First-principles data

r2SCAN meta-GGA run on Ti3Nb2Ge3 [C2/m, #12] finished: density = 6.92 g/cm³, cohesive energy = 5.47 eV/atom, states at Fermi level = 0.52 per eV per atom
r2SCAN meta-GGA run on Ni5Sb2 [C2/m] finished: volume = 13.3 Å³ per atom; vs measured: Ni5Sb2 (C2): volume = 13.62 Å³/atom (diffraction)
r2SCAN meta-GGA run on LaRh3B2 [P6/mmm, #191] finished: formation energy = -0.72 eV per atom
HSE06 hybrid DFT run on LiAgF6 [R-3] finished: computed least direct gap = 3.36 eV
Quantum ESPRESSO (PBE, charged gate) run on F|Ge2|F with 15×10¹² electrons per cm² finished: Stark shift of the gap = -9 meV
r2SCAN+rVV10 run on ZnSbF7 [Imma, #74] finished: formation energy = -2.53 eV per atom
r2SCAN+rVV10 run on TaNbO2N2(01-1) surface [P-1, #2] finished: surface energy = 2.00 J/m²
HSE06+D3 run on Tl8Si3Te3Se7 [P1, #1] finished: formation energy = -0.41 eV per atom
G0W0 from r2SCAN run on RhOF [P21/c, #14], start: r²SCAN finished: least direct gap by G0W0 from r2SCAN = 1.50 eV, excess of the least direct gap over the band gap by G0W0 from r2SCAN = 0.08 eV
learned potential, on a structure that it relaxed and DFT didn't run on Rh2HfSn [Fm-3m], (110) surface finished: adsorption energy of C by a learned potential, which relaxed the structure = 2.04 eV
HSE06 hybrid DFT run on LaOBr [P4/nmm, #129] finished: computed band gap = 5.23 eV; vs measured: band gap = 5.35 eV (powder, diffuse reflectance)
r2SCAN+rVV10 run on Cd4Zn [P-3m1, #164] finished: magnetic moment = 0.00 μB per atom
r2SCAN meta-GGA run on Zr3Pd4 [R-3, #148], H_i defect finished: binding energy of one added H atom = 0.09 eV, volume that one added H atom takes up = 2.4 Å³, change of the cell's net moment with one H atom added = 0.00 μB
VASP (PBEsol with hybrid band edges) run on crystal of GaAs with zinc doping of 10^17.85 per cm³, thermally annealed at 400 °C following 600 °C growth at anion share 0.38 under hydrogen at 10^−1 bar finished: log10 of the holes per cm³ = 17.78, supersaturation = -0.488 eV
r2SCAN meta-GGA run on ThNiCuGe2 [P4/nmm, #129] finished: density = 9.68 g/cm³, energy above competing phases = -1 meV/atom, cohesive energy = 5.09 eV/atom, states at Fermi level = 0.39 per eV per atom
HSE (32% exact exchange) run on Ge in Al18Ga30N48 at +2% strain finished: energy over the unstrained binaries = 14 meV per cation